DFT results

Crystal; Symmetry; Case; Method; Remark; Result; measured
magnesium carbonate (MgCO3); Pnma; -; SevenNet-l3i5 (machine-learned potential); -; E_f -2.02 eV atom⁻¹; MgCO3 (R-3c): formation enthalpy -1096 kJ/mol (298 K)
Zr2TiNiSi4; Pm; -; PBEsol; -; "minimum first-shell distance around Ti 2.545 Å; largest Ti–ligand distance in the first coordination shell 2.728 Å"; -
MoSTe; R3m; -; PBE+D3(BJ); -; "calculated density 7.027 g/cm^3; mean nearest-neighbor separation 2.516 Å; lattice parameter a 3.324 Å; c 18.94 Å; mean distance d_avg of the 6 nearest atoms from the Mo site 2.565 Å"; -
HgGeTe2; -; freestanding sheet, biaxial strain ε∥ = +2.4%; PBEsol; -; "mean nearest-neighbor separation 2.723 Å; distance between the outermost atomic planes 4.804 Å; minimum first-shell distance around Ge 2.662 Å; largest Ge–ligand distance in the first coordination shell 2.846 Å"; -
CuO; -; sheet, +2.4% uniaxial strain in its plane, at right angles to a shortest lattice vector; PBEsol; -; "density of states within about 0.2 eV of the Fermi energy 0.445 states/eV per atom; σ2D (uniaxial, tensile positive) 1.813 N/m"; -
SnSSe; Imm2; in the MoSSe lattice; PBE; -; density of states within about 0.4 eV of the Fermi energy 0.510 states/eV per atom; -
AlInYN3; P3m1; -3% isotropic strain within the (0001) plane; PBEsol; -; "strain energy Es 30.29 meV/atom; ⟨σ∥⟩ (tension positive) -14.21 GPa"; -
MnNiSb; I-4m2; -; PBE; not the ground state; average volume per atom 17.4 Å³/atom; MnNiSb (F-43m): volume 17.23 Å³/atom (diffraction)
TlAsGe2N4; I-4; -; vdW-DF2; -; density of states within about 0.2 eV of the Fermi energy 0.692 states/eV per atom; -
ScInY2O6; R3; -; SevenNet-l3i5+D3(BJ) (machine-learned potential); -; "shear modulus (VRH average) 61.02 GPa; VRH Young's modulus 161.0 GPa; stiffness matrix element C11 267.6 GPa; stiffness matrix element C12 143.0 GPa; stiffness matrix element C13 99.51 GPa; stiffness matrix element C33 172.3 GPa"; -
InSc5N6; C2/m; -0.5% isotropic strain within the (001) plane; PBE; -; "lattice parameter a 16.59 Å; b-axis length 3.208 Å; c 5.585 Å; calculated density 5.006 g/cm^3; mean nearest-neighbor separation 2.238 Å; minimum first-shell distance around In 2.312 Å"; -
MgCd3Zn4O8; Cm; -; MACE-MPA-0 (machine-learned potential); -; E_f -1.54 eV atom⁻¹; -
Ge2SiC; P3m1; under 4 GPa; GFN1-xTB (tight binding); -; density of states within about 0.2 eV of the Fermi energy 0.504 states/eV per atom; -
Ru3NbTaTi; Amm2; -3.6% isotropic strain within the (010) plane; LDA; -; density of states within about 0.2 eV of the Fermi energy 0.855 states/eV per atom; -
half-Heusler FeVSb; -; -; PET-OMat-S (machine-learned potential); -; "shear modulus (VRH average) 61.01 GPa; VRH Young's modulus 161.2 GPa; stiffness matrix element C11 280.8 GPa; stiffness matrix element C12 84.92 GPa; stiffness matrix element C44 44.02 GPa; νH 0.321"; -
LiKH2S2; P-4m2; under 4 GPa; GW (G0W0@LDA); -; theoretical VBM–CBM gap 4.87 eV; -